Ti₂Sn₃O₁₀ (No. 35) by DFT (r2SCAN) → mean atomic volume 11.4 Å³ per atom
Ba₃PdSb₂ (No. 62) by r²SCAN+rVV10 → formation energy from the elements -1.17 eV/atom
YTa₃N₆ (No. 11) by r²SCANh → magnetization M 0.00 μ_B/atom
FePdSb6 (Pn-3), (100) surface, slab: large by the study of adsorption in HSE06 (starting from r²SCAN+rVV10's structures) → ΔE_ads(NH₃) at the HSE06 level -1.21 eV
LiInSi₂O₆ (No. 15) by hybrid DFT (HSE06) → calculated minimum direct band gap 5.84 eV
Cu3AsS4 (P-43m), (110) surface by DFT (r2SCAN) → surface energy σ 0.31 J m⁻²
CaAg₂ (No. 194), neutral Ca vacancy (VCa), Ca-rich by DFT (r2SCAN) → formation energy E_f 0.99 eV
half-Heusler ZrIrAs by r²SCANh → magnetization M 0.00 μ_B/atom
CaNi9Si2 (I41/amd), interstitial H by DFT (r2SCAN) → binding energy of a single interstitial H atom 0.67 eV, relaxation volume Ω_rel of an interstitial hydrogen atom 1.9 Å^3, change in total magnetic moment of the cell on adding one H atom 1.37 μ_B
Ca2ScNbO6 (P21/c) by TASK → calculated smallest vertical gap minus fundamental gap at the TASK level 0.00 eV
Pb₃₁VSe₃₂ (No. 139) by hybrid DFT (HSE06) → calculated band gap E_g 0.60 eV
Ba6Ga5N (R-3c), (11-20) surface by DFT (r2SCAN) → surface energy σ 0.55 J m⁻²
Fe₆CoGe (No. 139) by DFT (r2SCAN) → magnetization M 2.25 μ_B/atom
CaCuAs₂O₇ (No. 14) by DFT-PBEsol → formation energy from the elements -1.56 eV/atom
CaPb₁₅Tm₈Sb₈O₄₈ (No. 1), (101̄) surface by DFT (r2SCAN) → surface energy σ 0.84 J m⁻²
Mg₇ZnSc₁₆O₃₂ (No. 215) by r²SCAN0 → mean atomic volume 11.8 Å³ per atom
Cu3Te2 (P4mm) by DFT (r2SCAN) → mean atomic volume 19.6 Å³ per atom
Yb₃B₅O₁₂ (No. 53) by DFT (r2SCAN) → formation energy from the elements -3.00 eV/atom
gamma-Sr₂GeSe₄ by G0W0 with spin-orbit coupling → calculated band gap E_g 3.23 eV [experimental value: band gap 2.0 eV (optical)]
Mg2TeO5 (Cmcm) by G0W0@r²SCAN → calculated direct–fundamental quasiparticle gap difference (G₀W₀, electron–hole interaction neglected) 0.00 eV
Y₂MnOs₃ (No. 194) by DFT (r2SCAN) → formation energy of the most stable exchange antisite pair -0.16 eV
alpha-germanium telluride by r²SCANh → mean atomic volume 28.1 Å³ per atom [experimental value: GeTe (Fm-3m): volume 27.16 Å³/atom (diffraction)]
Li₂ZnSnS₄ (No. 31) by the study of doping limits (r²SCAN+rVV10, against HSE06's band edges) → n-type doping limit below the CBM 0.81 eV, p-type doping limit relative to the valence band maximum 0.93 eV, higher of the two doping limits, each measured into the gap from its band edge 0.93 eV
Hf₇SiO₁₆ (No. 1), Fe substituting for Si (FeSi) by r²SCAN, against HSE06's band edges → donor ionization energy ΔE_D from the conduction band edge 4.83 eV, acceptor CTL w.r.t. VBM 1.53 eV, depth of the deepest CTL from the closest band edge 2.22 eV
magnesium cyanamide (MgCN₂) (No. 166) by DFT (r2SCAN) → magnetization M 0.00 μ_B/atom
rhombohedral sodium niobate (No. 161) by r²SCAN+rVV10 → mean atomic volume 11.8 Å³ per atom [experimental value: volume 11.93 Å³/atom (84 K, diffraction)]
CoNi12Ge3 (P4/mmm) by DFT (LDA) → G 103 GPa, Young's modulus E 270 GPa
Cd₅Se₄S (No. 44) by r²SCAN+rVV10 → donor level depth E_C − E_D (hydrogenic model) 15.8 meV, donor Bohr radius 47.0 angstrom, total (electronic + ionic) dielectric constant ε_0 for screening of a point charge 9.7
K₂Ca₆Si₄O₁₅ (No. 13) by DFT (r2SCAN) → calculated band gap E_g 5.65 eV
SrAl2Te2Se2 (Cccm), (023) surface by r²SCAN+rVV10 (remark: may be polar) → surface energy σ 0.46 J m⁻²
mullite-type BiMn₂O₅ by hybrid DFT (HSE06) → calculated minimum direct band gap 2.83 eV, calculated E_g^SOC 2.74 eV [experimental value: band gap 1.2 eV (approximate value)]
monoclinic nickel diphosphide by DFT (r2SCAN) → bulk modulus B_0 120 GPa